Computed values

| Compound | Space group | Case | Functional | Remark | Result | experiment |
|---|---|---|---|---|---|---|
| BaMnSb2 | I4/mmm | -1.5% uniaxial strain along [110] | AM05 | - | maximum atom-resolved spin moment 4.056 μB | BaMnSb2 (I4/mmm): ordered moment = 3.95 μB (for Mn, at 4 K, by neutron diffraction, on a single crystal) |
| SiSn | Imm2 | +1.2% biaxial strain in the (001) plane | HSEsol | - | calculated smallest direct gap 0.226 eV | - |
| BaSrTi₂O₆ (BST50) | #25 | +2.4% uniaxial strain along [001] | rigid-ion Morse (force field) | doubtful | volume per atom 12.6 Å³/atom | - |
| MnAgP | #189 | on the lattice of MnNiP | DFT (PBE) | - | ⟨dNN⟩ 2.242 Å; average nearest-neighbor distance at the 4-coordinate Ag site 2.252 Å | - |
| Zn2SeTe | P3m1 | +3% uniaxial strain along [0001] | HSE06@PBE | - | calculated VBM–CBM gap 1.08 eV | unstrained ZnSe0.5Te0.5 (alloy, F-43m): band gap = 2.12 eV |
| Mn5Si3-type pentatantalum trisilicide | - | - | DFT (PBE) | - | volume per atom 16.2 Å³/atom | Ta5Si3 (I4/mcm): volume = 15.44 Å³/atom (diffraction) |
| MnFe₂PtNi₈ | #99 | - | PET-OMat-S (machine-learned potential) | - | lowest Γ-point phonon frequency excluding acoustic modes (imaginary reported as negative) 96.07 1/cm | - |
| Cd2Ru2O7 | Fd-3m | - | DFT (PBEsol) | - | volume per atom 11.7 Å³/atom | - |
| wurtzite SiGe | #186 | - | RPBE | doubtful: it includes the strain energy of another functional's geometry | energy relative to the R3̄m phase 23.67 meV/atom | - |
| rocksalt hafnium mononitride | #225 | - | DFT (PBEsol) | - | B0 292 GPa | bulk modulus = 306 GPa (rock salt, from single-crystal elastic constants) |
| Pb₂ZrTiO₆ (PZT 50/50) | #38 | - | DFT (PBE) | - | lowest Γ-point phonon frequency excluding acoustic modes (imaginary reported as negative) 45.17 1/cm; ε∞ (isotropic average) 6.143; isotropically averaged refractive index n(λ → ∞) 2.478 | PbZr0.5Ti0.5O3 (alloy, P4mm): refractive index = 2.54 (film, ellipsometry at 633 nm); PbZr0.5Ti0.5O3 (perovskite, P4mm): electronic permittivity = 5.64 (film, spectroscopic ellipsometry) |
| ilmenite-type zinc metagermanate | - | - | PBEsol+D3(BJ) | - | volume per atom 9.9 Å³/atom | - |
| Cs₅Cl₄I | #123 | - | DFT (PBE) | - | ΔHf -1.84 eV/atom | - |
| AlGaO₃ | #8 | - | DFT (r2SCAN) | - | volume per atom 9.9 Å³/atom | - |
| BaPdO2 | P4/mmm | - | DFT (r2SCAN) | - | ΔHf -1.76 eV/atom | - |
| Mg₆ZnO₇ | #166 | - | DFT (PBE) | - | calculated smallest direct gap 3.350 eV | - |
| 2H-barium manganite | #194 | +1.5% biaxial strain in the (0001) plane, other dimensions held | DFT (PBEsol) | - | ⟨dNN⟩ 2.105 Å; distance from manganese to the closest atom in its first coordination shell 1.911 Å; longest Mn–neighbour distance in the first coordination sphere 1.911 Å | - |
| BaCaTi2O6 | Fm-3m | +2% biaxial strain in the (110) plane | rigid-ion Morse (force field) | - | volume per atom 12.5 Å³/atom | - |
| InN (indium(III) nitride) | #216 | -2.4% biaxial strain in the (001) plane, other dimensions held | GFN1-xTB (tight binding) | - | lowest Γ-point phonon frequency excluding acoustic modes (imaginary reported as negative) 448.2 1/cm | - |
| TiWAl₂Co₂ | #44 | - | DFT (PBE) | - | density of states within about 0.2 eV of the Fermi energy 1.263 states/eV per atom | - |
| PtPdTe2Se2 | P3m1 | +3% uniaxial strain along [11-20], other dimensions held | PET-MAD-S 1.6 (machine-learned potential) | - | E_strained − E_unstrained 7.845 meV/atom; uniaxial stress σ (positive in tension) 3.554 GPa | - |
| ErNiGe | #62 | - | DFT (PBE) | 4f levels left out | calculated k-mesh bandgap (can be wider than the actual bandgap, values under 0.1 eV given as 0) 0.00 eV | - |
| RuNiCuAl | #99 | +2% uniaxial strain along [001] | RPBE | - | density of states within about 0.2 eV of the Fermi energy 1.059 states/eV per atom; average band velocity magnitude at EF 2.516 10⁵ m/s; E_strained − E_unstrained 1.336 meV/atom; uniaxial stress σ (positive in tension) 1.572 GPa | - |
| PdAuAg₆In₄ | #8 | - | DFT-LDA | - | density of states within about 0.4 eV of the Fermi energy 0.292 states/eV per atom | - |